Calculated properties

Compound; Symmetry; System; Functional; Result; experiment
scheelite-type bismuth arsenate; -; -; HSE06; theoretical least direct gap 4.55 eV; -
TlTaO2I2; P4/mmm; -; HSE06; theoretical least direct gap 2.44 eV; -
HgNiBr4; R-3m; -; HSE06; theoretical least direct gap 3.23 eV; -
CaZnPH; P3m1; -; HSE06; "theoretical least direct gap 2.81 eV; density 3.54 g/cm³; energy above competing phases 35 meV/atom"; -
RbBaP; Pnma; -; HSE06; theoretical least direct gap 1.90 eV; -
La3MoO6(BO3); P6_3; -; HSE06; theoretical least direct gap 3.90 eV; -
NH4AgMoS4; I-4; -; HSE06; theoretical least direct gap 2.34 eV; -
LiCrF4; Cmmm; -; HSE06; "theoretical least direct gap 5.31 eV; density 3.41 g/cm³"; -
RaHBr; Pnma; -; HSE06; theoretical least direct gap 4.67 eV; -
KBiSe2; Fdd2; -; HSE06; theoretical least direct gap 2.23 eV; KBiSe2 (alloy, Fm-3m): band gap = 0.84 eV (diffuse reflectance)
Ca2SiO4; Pna21; no spin; r2SCAN; theoretical least direct gap 5.09 eV; -
manganese(II) sulfide; P6_3/mmc; -; HSE06; theoretical least direct gap 3.23 eV; -
AgZn2GaTe4; Pmn2_1; -; r²SCAN+rVV10; theoretical least direct gap 1.34 eV; -
YTiO3Cl; P4/nmm; -; HSE06; theoretical least direct gap 4.11 eV; -
TlBiTe2; R-3m; -; vdW-DF-cx; theoretical least direct gap 0.29 eV; -
Sn3Mo4Te8Cl6; P312; -; HSE06; theoretical least direct gap 1.46 eV; -
Sr2HgF6; Immm; -; HSE06; theoretical least direct gap 5.05 eV; -
HgCd3Se4; C2/m; -; r²SCAN+rVV10; theoretical least direct gap 1.82 eV; -
cadmium stannate; Pbam; -; HSE06; "theoretical least direct gap 2.12 eV; density 7.64 g/cm³; energy above competing phases 21 meV/atom"; -
KCrSe3; Cmcm; -; r²SCAN+rVV10; theoretical least direct gap 0.16 eV; -
alpha-mercurous molybdate; C2/c; -; HSE06; theoretical least direct gap 2.67 eV; -
BaS2O3; Pnma; -; HSE06; "theoretical least direct gap 4.98 eV; density 4.00 g/cm³; energy above competing phases 112 meV/atom"; -
Nb2O2Br3Cl; P1; -; HSE06; theoretical least direct gap 1.97 eV; -
monoclinic copper germanium sulfide; -; -; HSE06; "theoretical least direct gap 1.35 eV; density 4.39 g/cm³; energy above competing phases -27 meV/atom"; band gap = 1.65 eV (powder, 295 K, quantum-efficiency edge), density = 4.36 g/cm³